Simulation summary

crystal  space group  method  bulk modulus [GPa]  measured
InP3O9  Cc  r²SCAN+rVV10  52  -
L12 MnZn3  -  r²SCAN  96  -
UZrC2  R-3m  r²SCAN  167  -
WCo7  P-6m2  r²SCAN  231  -
Ba2HfTiO6  P4mm  r²SCAN  154  -
Cs2B12I12  R-3  r²SCAN  7  -
SrPd5  P6/mmm  r²SCAN  121  -
monoclinic Y2O3  C2/m  r²SCAN  154  bulk modulus = 155 GPa (powder, pressure-volume equation of state)
Co4ZnSi3  R3  r²SCAN  212  -
Ta3SiC  Cmcm  r²SCAN  256  -
Li2MgH4  Pbam  r²SCAN  37  -
ZrTeSe  P3m1  r²SCAN+rVV10  30  -
Heusler Co2MnSb  Fm-3m  r²SCAN  182  -
AcP  P63/mmc  r²SCAN+rVV10  55  -
pyrochlore Sc2Si2O7  Fd-3m  r²SCAN  267  -
Cd4Se3S  Pmn2_1  r²SCAN+rVV10  56  -
Th6Mn23-type Lu6Fe23  -  r²SCAN  130  -
Zn3Al2S6  R3  r²SCAN  54  -
Mo2Ni3Si Laves phase  -  r²SCAN  261  -
Ca4Bi2O  I4/mmm  r²SCAN  49  -
Ge3Se4  C2/m  r²SCAN+rVV10  56  -
Sc5SiTe5  C2/m  r²SCAN+rVV10  60  -
HgZnSe2  R3m  r²SCAN+rVV10  59  -
Li2Ni3F8  C2/m  r²SCAN+U  63  -
Zr2Ni3  Cmcm  r²SCAN  142  -
InGaAl2O6  C2/c  r²SCAN  125  -
Sr2GeSe4  Ama2  r²SCAN  31  -
cubic SrNiO3  -  r²SCAN  159  -
AuGaO2  P6_3/mmc  r²SCAN  179  -
BaCo2Ge2  I4/mmm  r²SCAN  58  -
Sn3Se4  C2/m  r²SCAN+rVV10  38  -
SrSc2O  R-3m  r²SCAN  55  -